MnFeCoAl (F-43m): calculated and measured properties

### Net moment
| source | value | notes |
|---|---|---|
| RPBE | 0.753 μB/atom | calculated |
| r²SCAN | 0.745 μB/atom | calculated |
| PBE | 0.756 μB/atom | calculated |
| PBEsol | 0.751 μB/atom | calculated |
| revPBE | 0.75 μB/atom | calculated |
| measured | 0.775 μB | saturation moment per atom, 5 K, SQUID magnetometry |

### Lattice constant a
| source | value | notes |
|---|---|---|
| PBEsol | 5.613 Å | calculated |
| measured | 5.79 Å | powder XRD |